First-principles data

Ge8SSe3Te4 in C2/m by PET-MAD-S 1.6 (machine-learned potential) => cell volume per atom 24.2 A^3/atom
BST50 (BaSrTi2O6) in Fm-3m, #225 by MACE-MPA-0+D3(BJ) (machine-learned potential) => cell volume per atom 12.5 A^3/atom
NbTaTl2O6 in P4/mmm, #123, +1% strain applied along the [110] axis by PBEsol => cell volume per atom 13.2 A^3/atom
Zn2CdS3 in P6_3mc, #186 by PBE => cell volume per atom 22.2 A^3/atom
fcc silver, under 5 GPa by vdW-DF => cell volume per atom 18.1 A^3/atom [measured: Ag (Fm-3m) at ambient pressure: volume 17.05 Å³/atom (293 K, diffraction)]
manganese chromite (MnCr2O4) in F-43m, #216, (001) biaxial strain, ε = -1% by rigid-ion Morse (force field) => cell volume per atom 10.9 A^3/atom [measured: unstrained MnCr2O4 (Fd-3m): volume 10.72 Å³/atom (diffraction)]
NiAs-type PtSb, (0001) biaxial strain, ε = +2% by PET-OMAD-S (machine-learned potential) => cell volume per atom 21.1 A^3/atom [measured: unstrained PtSb (P63/mmc): volume 20.20 Å³/atom (diffraction)]
B3 hafnium nitride by LDA => cell volume per atom 13.9 A^3/atom [measured: HfN (Fm-3m): volume 11.53 Å³/atom (diffraction)]
BiSbSe3 in Cc, #9, (100) biaxial strain, ε = -2% by WC => cell volume per atom 26.3 A^3/atom
orthorhombic germanium selenide by optB88-vdW => cell volume per atom 25.0 A^3/atom [measured: volume 22.91 Å³/atom (diffraction)]
B2 AuTi by EAM (force field) => cell volume per atom 18.1 A^3/atom [measured: volume 17.23 Å³/atom (diffraction)]
VZr3O8 in Pm-3m, #221, under 4 GPa by MACE-MPA-0 (machine-learned potential) => cell volume per atom 10.8 A^3/atom
silica (SiO2) in P6_222, #180, (10-10) biaxial strain, ε = -1.5% by PBEsol => cell volume per atom 13.7 A^3/atom [measured: unstrained SiO2 (P6222): volume 13.23 Å³/atom (diffraction)]
ZnMg3O4 in Pm-3m, #221, (001) biaxial strain, ε = -0.8% by SCAN => cell volume per atom 9.2 A^3/atom
rosiaite (lead metaantimonate) by RPBE => cell volume per atom 16.2 A^3/atom [measured: volume 14.49 Å³/atom (diffraction)]
LaYAl2S6 in R32, +1.2% biaxial strain in the (0001) plane by CHGNet 0.3.0 (machine-learned potential) => cell volume per atom 20.4 A^3/atom